Computed values

Experiment gives unstrained TaC (Fm-3m) a plasma energy of 7.9 eV (fit to optical phase data). PBEsol predicts that rock-salt TaC (Fm-3m) (+2.4% uniaxial strain along [001]) has a D(E) averaged from about 0.2 eV below to about 0.2 eV above E_F of 0.319 states/eV per atom, a mean Fermi speed of 9.479 10⁵ m/s, an intraband plasma frequency ω_p (isotropic average) of 8.178 eV, a free-carrier plasma energy in the ab plane of 8.239 eV, a ħω_p,c of 8.056 eV and a directionally averaged resistivity–mean free path product of 7.075 10⁻¹⁶ Ω m². PBE gives AlNbCN (P3m1, trigonal) a D(E) averaged from about 0.2 eV below to about 0.2 eV above E_F of 0.637 states/eV per atom and a mean Fermi speed of 2.276 10⁵ m/s. PBEsol gives Ag3Rh (P-6m2) a D(E) averaged from about 0.2 eV below to about 0.2 eV above E_F of 0.704 states/eV per atom and a mean Fermi speed of 4.733 10⁵ m/s. vdW-DF-C09 gives AuCu3-type YIn3 (Pm-3m, cubic) a D(E) averaged from about 0.2 eV below to about 0.2 eV above E_F of 0.438 states/eV per atom and a mean Fermi speed of 7.384 10⁵ m/s. WC predicts that L21 TiCu2In has a D(E) averaged from about 0.2 eV below to about 0.2 eV above E_F of 0.480 states/eV per atom and a mean Fermi speed of 4.458 10⁵ m/s. PBE gives LaRuGa (P4/nmm, tetragonal) (on the lattice of LaRuSi) a D(E) averaged from about 0.2 eV below to about 0.2 eV above E_F of 0.869 states/eV per atom. PBE gives alpha-Ta2C (+1% uniaxial strain along [0001]) a D(E) averaged from about 0.2 eV below to about 0.2 eV above E_F of 0.237 states/eV per atom, a strain energy per atom of 1.938 meV per atom and a tension-positive uniaxial stress of 4.232 GPa. PBEsol gives AlB2-type ZrB2 a D(E) averaged from about 0.2 eV below to about 0.2 eV above E_F of 0.104 states/eV per atom, an intraband plasma frequency ω_p (isotropic average) of 4.458 eV, a free-carrier plasma energy in the ab plane of 4.530 eV, a ħω_p,c of 4.312 eV, a directionally averaged resistivity–mean free path product of 22.76 10⁻¹⁶ Ω m² and a product of resistivity and electron mean free path in the ab plane of 22.04 10⁻¹⁶ Ω m².